DFT results

r2SCAN+U gives Hf2MoO6 (space group P-1) a shear modulus of 115 GPa and a Young's modulus of 297 GPa. r2SCAN+U predicts that Co2O(PO4) (space group P4122) has a largest altermagnetic splitting of 0.34 eV, a mean altermagnetic splitting of 0.075 eV and a lead of the best altermagnetic order over the best other of 80.8 meV per magnetic atom. PBEsol+DMFT at 600 K with J = 0.44 eV and a fixed double counting gives Ta4Co8CuAl3 (space group Pm-3m) (j: 0.44, double counting: fixed, bands: pbesol, kelvin: 600) a magnetic ions' share of the states at the poorer edge of the gap by DMFT, taken as 0 if there is no gap or a wide band sets it of 0.00 %. r²SCAN gives Sc2O3 (space group Pc) (NSP calculation) a volume of 12.1 Å³ per atom. In experiments on Sc2O3 (Ia-3), the volume is 11.80 Å³/atom (diffraction). r2SCAN+rVV10 predicts that Ag2TaNbTe5 (space group P-1) has a density of 8.13 g/cm³, an energy above competing phases of 48 meV/atom, a cohesive energy of 4.08 eV/atom and a states at Fermi level of 0.43 per eV per atom. r²SCAN gives ordered Cd0.2Zn0.8O (space group Pna21) a density of 5.99 g/cm³, an energy above competing phases of 19 meV/atom and a cohesive energy of 3.66 eV/atom. r²SCAN predicts that Cu2PtSi (space group I4/mcm) has a density of 11.39 g/cm³, an energy above competing phases of 96 meV/atom, a cohesive energy of 4.78 eV/atom and a states at Fermi level of 0.38 per eV per atom. r²SCAN predicts that Cd4BeO5 (space group P1) has a volume of 12.6 Å³ per atom. r²SCAN predicts that Zn2PN3 (space group Cmc21) has a bulk modulus of 195 GPa. r²SCAN predicts that CaRuO4 (space group Pbcn) has an energy of formation of -1.82 eV per atom. r²SCAN predicts that Y7Ge (space group Fm-3m) has a volume of 29.9 Å³ per atom. r2SCAN+U predicts that Mn2Zr5O12 (space group P-1) has a net moment of 0.00 μB per atom.